According to PBEsol, YVO4 (space group I41/amd) has a formation energy of -3.1 eV/atom. At the PBE level, WC-type TaC (space group P-6m2) shows a density of states within about 0.2 eV of the Fermi level of 0.835 states/eV per atom and a mean Fermi velocity of 3.637 10⁵ m/s. At the PBE level, TiNiGe half-Heusler shows a hole mass (harmonic mean over directions) of 0.869 m_e, a shear modulus (Hill average) of 83.01 GPa, a Young's modulus (Hill average) of 209.3 GPa, an elastic constant C11 of 238.8 GPa and an elastic constant C12 of 99.11 GPa. According to r²SCAN, cubic ScF3 (remark: doubtful) has an electron effective mass of 1.65 m_e. At the PBEsol level, 3C-SiC (-1% uniaxial deformation along [001]) shows a volume of 10 Å³/atom. When unstrained SiC (F-43m) is measured, the volume is 10.35 Å³/atom (diffraction). At the PBE level, VSc (space group Pm-3m) (remark: not the ground state) shows a volume of 20 Å³/atom. At the r²SCAN level, ZnTe (space group R3m) shows an energy relative to the wurtzite structure of -5.32 meV/atom. At the PBEsol level, TiTa2Al (space group P4/mmm) (on the lattice of TiW2Al) shows a resistivity times mean free path, ρλ (in the basal plane) of 9.165 10⁻¹⁶ Ω m² and a resistivity times mean free path, ρλ (along c) of 8.185 10⁻¹⁶ Ω m².